DFT results

At the PBE+D3 level, CdCl₂ in R3̄m (remark: without LO-TO splitting) shows a highest phonon wavenumber at q = 0 (without LO–TO splitting) of 222 cm-1. According to revPBE, orthorhombic CaGeO₃ perovskite has a formation energy per atom of -2.0 eV/atom. Measurements on CaGeO3 (P-1) find a formation enthalpy of -1280 kJ/mol (298 K, thermochemical tables). According to LAK, monoclinic CuO in C2/c has a formation energy per atom of -0.9 eV/atom. Experiment gives it a formation enthalpy of -157.3 kJ/mol (tenorite, 298 K). At the r2SCAN+rVV10 level, CeN in Fm3̄m shows an a of 5.058 Å. When it is measured, a = 5.01 Å (NaCl type, structure type probable). According to optB88-vdW, Tl₂TeI₆ in P2₁/c has an a of 7.783 Å, a unit cell dimension b of 8.320 Å, a c-axis length of 13.710 Å and a unit cell parameter beta of 123.78 degrees. In the lab, it shows a = 7.765, b = 8.174, c = 13.756 Å (X-ray powder diffraction, on the paper's own axes). According to r2SCAN0, chalcopyrite CuFeS₂ has a calculated energy band gap of 2.6 eV. When it is measured, the band gap is 0.53 eV (chalcopyrite, 298 K). According to r2SCAN+D3, cubic CoSe2 in Pa-3 has a magnetization M of 0.3 μB/atom. According to HSE06, NiO in Fm3̄m has a maximum phonon frequency at Γ with the non-analytical term correction of 590 cm-1 and a ν_LO(Γ) of 590 cm-1. Experiment gives NiO (Fm-3m) a zone-centre LO phonon of 580 cm⁻¹. According to r2SCAN+D3, HoRh in Pm3̄m has a formation energy per atom of -1.0 eV/atom. Experiment gives it a formation enthalpy of -174 kJ/mol (298 K, high temperature calorimetry). According to B3LYP, FeB-type HfSi in Pnma has an average volume per atom of 17 Å^3/atom. In the lab, it shows a volume of 16.97 Å³/atom (diffraction). According to B3LYP, BiO(IO₃) in Pca2₁ (structure from r2SCAN with the rVV10 vdW correction) has a calculated smallest direct band-gap energy E_g,dir of 4.21 eV. According to optB86b-vdW, layered perovskite Sr₂RuO₄ has an average volume per atom of 14 Å^3/atom. In experiments on it, the volume is 13.60 Å³/atom (diffraction). At the LC-ωPBE level, CsGeB₃O₇ in Pna2₁ (based on the r2SCAN crystal structure) shows a calculated energy band gap of 12.5 eV. In the lab, it shows a band gap of 5.76 eV. At the HSE06 level, Ti₅Ge₃ in P6₃/mcm shows a formation energy per atom of -0.8 eV/atom. Experimentally, it has a formation enthalpy of -558.4 kJ/mol, or -0.7234 eV/atom (powder, 298 K, Knudsen effusion mass spectrometry). According to r2SCAN+rVV10, Co₂FeSi in Fm3̄m has an energy of cohesion of 5.36 eV/atom. At the r2SCAN+D4 level, NaBrO3 in P213 shows a formation energy per atom of -0.6 eV/atom. When it is measured, the formation enthalpy is -334.1 kJ/mol (298.15 K, National Bureau of Standards evaluation of thermochemical measurements). According to r²SCAN, Yb₂Ni₁₂P₇ in P6̄ has an a of 8.985 Å and a c-axis length of 3.629 Å. Experiment gives it a = 9.051, c = 3.658 Å (diffraction). According to rVV10, bismite (Bi₂O₃) has a calculated smallest direct band-gap energy E_g,dir of 2.30 eV. Experimentally, Bi2O3 (β, tetragonal, P-421c) has a band gap of 2.58 eV. According to MS2, SrC₂-I has a formation energy per atom of 0.0 eV/atom. Measurements on it find a formation enthalpy of -75 kJ/mol (298 K). According to r2SCANh, bixbyite Dy₂O₃ has an a of 10.582 Å. In the lab, Dy2O3 (Ia-3) shows a = 10.63 Å (diffraction). At the HSE06 level, rhombohedral perovskite PrAlO₃ shows a formation energy per atom of -3.4 eV/atom. At the RPA level, hydrophilite (CaCl₂) (structure from r2SCAN with the rVV10 vdW correction) shows an energy of cohesion of 4.02 eV/atom. Measurements on it find a cohesive energy of 290.7 kcal/mol. At the vdW-DF3-opt2 level, GaNb4S8 in F-43m shows an a of 9.980 Å. Measurements on it find a = 9.987 Å (50 K, diffraction). According to RPBE, rock-salt EuSe has a formation energy per atom of -2.0 eV/atom. In experiments on it, the formation enthalpy is -392.4 kJ/mol, or -2.033 eV/atom (rock-salt, 298 K).